zincblende boron monophosphide in F4̄3m; GGA-PBE; calculated minimum direct band gap 3.427 eV [measured: BP (F-43m): smallest direct gap = 4.25 eV (film, photo- and electroreflectance)]